Computed values

## rutile-type iridium oxide
PBEsol results
volume: 11 Å^3/atom
observed: volume = 10.68 Å³/atom (diffraction)